Compound & Space group & Case & Method & Remark & Result & experiment \\
\hline
fcc Ag & - & - & DFT (PBEsol) & - & density of states within about 0.2 eV of the Fermi level 0.263 states/eV per atom; mean Fermi velocity 14.16 10⁵ m/s; shear modulus (Hill average) 35.66 GPa; Young's modulus (Hill average) 97.33 GPa; elastic constant C11 145.0 GPa; elastic constant C12 107.0 GPa & shear modulus 28 GPa (fcc), Young's modulus 79 GPa (polycrystal, 291 K, worked, static or longitudinal vibrations), C11 124 GPa (single crystal, 300 K), C12 93.4 GPa (fcc, 298 K) \\
orthorhombic SrZrO$_3$ & #38 & - & SevenNet-l3i5 (machine-learned potential) & without LO-TO splitting & top optical phonon 547 cm⁻¹ & - \\
Bi$_3$SbSe$_6$ & - & two-dimensional (2D) nanosheet & DFT (PBEsol) & - & computed band gap 0.66 eV & - \\
rhombohedral GeSnSSe & #160 & at p = 2 GPa & vdW-DF-cx & - & volume 23.1 Å³ per atom & - \\
orthorhombic GaAlPSb & #25 & - & SevenNet-0 (machine-learned potential) & - & elastic Debye temperature 261.0 K & - \\
Ba3ZrPb2O9 & P-3m1 & - & r2SCAN meta-GGA & - & computed band gap 1.49 eV & - \\
trigonal WMoSeTe$_3$ & #156 & (0001) plane strained biaxially by -2.4%, remaining dimensions unchanged & HSE06 hybrid DFT & - & computed band gap 1.00 eV & - \\
CsCl-type CoSi & - & - & PET-OMat-S (machine-learned potential) & doubtful: the cell is unstable against strain in DFT & bulk modulus 201 GPa & CoSi (P213): bulk modulus 207 GPa \\
FeHg13 & C2/m & - & r2SCAN meta-GGA & doubtful: it includes the strain energy of another functional's geometry & energy of formation 0.11 eV per atom & - \\
alpha-Li$_2$O & - & (110) plane strained biaxially by +3.6%, remaining dimensions unchanged & GW (G0W0 from PBE) & - & computed smallest direct gap 7.192 eV & - \\
orthorhombic LaCo$_2$NiIn$_6$ & #59 & - & DFT (PBE) & - & computed gap between filled and empty bands at the mesh's k-points, which can be wider than the band gap (0 if under 0.1 eV) 0.00 eV & - \\
CuAlTi2O6 & R3 & -1% uniaxial strain along [1-100] & MACE-MPA-0+D3(BJ) (machine-learned potential) & - & energy relative to the unstrained cell 0.724 meV/atom; uniaxial stress, positive in tension -2.335 GPa & - \\
monoclinic LiMnO$_2$ & #12 & at p = 10 GPa & DFT (PBEsol) & - & volume 8.4 Å³ per atom & LiMnO2 (Pmmn) at ambient pressure: volume 9.17 Å³/atom (diffraction) \\
hexagonal K$_3$Br$_2$I & #187 & - & HSE06@PBE & - & computed smallest direct gap 4.476 eV & - \\
rock-salt HfN & #225 & - & DFT (PBEsol) & - & energy of formation -1.96 eV per atom & formation enthalpy -369.4 kJ/mol (NaCl type) \\
tetragonal GeBi$_2$S$_2$Te$_2$ & #119 & - & PET-OMat-S (machine-learned potential) & - & volume 28.6 Å³ per atom & - \\